Computed values

Crystal & Symmetry & Case & Functional & Remark & Result & experimental value \\
\hline
Ti2SrPbO6 & Fm-3m & under uniaxial strain of -1% in the [001] direction & r2SCAN meta-GGA & - & calculated band gap 2.31 eV & Pb0.5Sr0.5TiO3 (alloy): optical gap = 3.55 eV (film) \\
InGaP2 & R-3m & - & vdW-DF-cx & - & formation energy -0.03 eV/atom & - \\
B20 MnSi & - & - & DFT-LDA & - & volume 10.9 Å³/atom & volume = 11.82 Å³/atom (diffraction) \\
Ti3HfSi8 & Amm2 & - & rSCAN & doubtful: it includes the strain energy of another functional's geometry & formation energy -0.55 eV/atom & - \\
2H delafossite AlCuO2 & - & ε_biax = -3.6% in the (0001) plane, all other strains zero & DFT (PBE) & - & mean distance to the nearest neighbour 1.869 Å; shortest distance from Al to its first shell of neighbours 1.882 Å; longest distance from Al to its first shell of neighbours 1.882 Å & - \\
SnHgSiO & R3m & - & SevenNet-l3i5 (machine-learned potential) & - & lowest optical phonon at the zone centre (negative if imaginary) 30.18 cm⁻¹ & - \\
HFeSe2 & Pnnm & (001) plane strained biaxially by -1% & DFT (PBE) & - & lattice constant a 5.226 Å; lattice constant b 5.848 Å; lattice constant c 3.693 Å; density 6.320 g/cm³; mean distance to the nearest neighbour 1.882 Å; shortest distance from Fe to its first shell of neighbours 2.402 Å & - \\
TiRuIr2O8 & Cmm2 & - & DFT (PBE) & - & longest distance from O to its first shell of neighbours 2.041 Å & - \\
IrNiSi2 & P2_1 & P = 12 GPa & DFT (PBEsol) & - & lattice constant a 4.478 Å; lattice constant b 4.583 Å; lattice constant c 4.559 Å; density 10.90 g/cm³; mean distance to the nearest neighbour 2.342 Å; mean distance from the Ir site to its 13 nearest neighbours 2.620 Å & - \\
Ga3InTe4 & P3m1 & under uniaxial strain of +1% in the [1-100] direction & SevenNet-l3i5+D3(BJ) (machine-learned potential) & - & volume 31.1 Å³/atom & - \\
CrNbN2 & P-6m2 & spins ferromagnetic & r²SCAN+rVV10 & - & volume 9.6 Å³/atom & - \\
Ni2Pd2SiGe3 & Pm & - & rVV10 & - & density of states within about 0.2 eV of the Fermi level 0.305 states/eV per atom & - \\
MoW2NbSe8 & Pmm2 & under uniaxial strain of +1% in the [001] direction & rev-vdW-DF2 & - & energy relative to the unstrained cell 1.068 meV/atom; uniaxial stress, positive in tension 1.596 GPa & - \\
CdGeSb2Se5 & P3m1 & - & DFT-LDA & - & calculated band gap 0.16 eV & - \\
Ru2LaNaO6 & Amm2 & (001) plane strained biaxially by +1% & MACE-MPA-0 (machine-learned potential) & - & energy relative to the unstrained cell 1.831 meV/atom; mean in-plane stress, positive in tension 2.437 GPa & - \\
GaAlSc2P4 & P4/mmm & - & PET-MAD-S 1.6 (machine-learned potential) & - & lowest optical phonon at the zone centre (negative if imaginary) -55.79 cm⁻¹ & - \\